Computed values

- orthorhombic Gd4GaSbS9 in Aea2: LAK formation enthalpy -1.75 eV per atom
- marcasite-type RuSb2 in Pnnm: r2SCAN+rVV10, corrected for spin-orbit coupling formation enthalpy -0.29 eV per atom; vs measured: formation enthalpy = -50.39 kJ/mol (powder, high-temperature direct synthesis calorimetry)
- Cu2ZnSiS4 in Pmn21: LAK formation enthalpy -0.72 eV per atom
- orthorhombic sodium boride NaB15 in Imma: vdW-DF-cx formation enthalpy -0.06 eV per atom
- rock-salt UO: DFT (LDA) formation enthalpy -2.45 eV per atom
- cubic cesium sodium bismuth chloride Cs2NaBiCl6 in Fm-3m: PBE+D3 formation enthalpy -1.77 eV per atom
- CaCl2-type CaBr2: LAK formation enthalpy -2.28 eV per atom; vs measured: formation enthalpy = -682.8 kJ/mol
- layered LiVO2 in R-3m: r2SCAN+D4 formation enthalpy -2.59 eV per atom